Simulation summary

Pt5TlP (P4/mmm)
functional: r2SCAN
total magnetic moment per atom: 0.0 Bohr magnetons per atom

Li2IrPd (Pmm2)
functional: r2SCAN
theoretical density: 9.69 g/cm^3
decomposition energy (negative if stable): 62 meV atom⁻¹
cohesive energy: 3.88 eV/atom
electronic density of states at the Fermi level N(EF): 0.32 per eV per atom

lead dibromide (PbBr2) (P-62m), temperature: 300
functional: PET-OMAD, anharmonic (SCPH), at 300 K (on a structure that the potential relaxed and DFT didn't)
MLIP-based SCPH volume V at T = 300 K: 29.59 Å^3/atom
measured: PbBr2 (Pnma): volume 30.34 Å³/atom (diffraction)

half-Heusler MgCuSb, wavelength: 250, thickness: 10
functional: PBEsol, from the optical spectrum
Drude plasma frequency: 2.90 eV

molybdic oxide (MoO3) (P31c)
functional: DD-r2SCANH with spin-orbit coupling
calculated E_gap: 4.2 eV
measured: MoO3 (orthorhombic alpha-MoO3, Pnma): band gap 3.2 eV

NaLi4I5 (Cmc21)
functional: r2SCAN+rVV10
maximum electromechanical coupling coefficient k_t²: 12.3 %
highest longitudinal piezoelectric charge constant: 41.0 pC/N
highest longitudinal piezoelectric stress constant: 0.35 C/m2
largest thin-film transverse piezoelectric coefficient e31,f: 0.37 C/m2
maximum piezoelectric voltage constant g33: 646.0 mV m/N
highest thin-film figure of merit for energy harvesting (e31,f²/ε): 2.7 GPa

cubic perovskite CsCaF3 (Pm-3m), gap: G0W0, wavelength: 157, thickness: 500
functional: an independent-particle absorption spectrum (r2SCAN, shifted to G0W0's gap)
calculated absorption onset relative to the band gap: 0.01 eV
spread in the absorption edge across light polarizations: 0.00 eV
abs. coeff. (157 nm): 0.00 per μm
maximum theoretical power conversion efficiency (PCE) of a solar absorber layer 500 nm thick: 0.0 %
refractive index at a wavelength of 157 nm: 1.56
double refraction for 157 nm light: 0.000

SrInCl3 (Cmc21)
functional: HSE06
calculated smallest valence-to-conduction band separation at the same k-point: 4.01 eV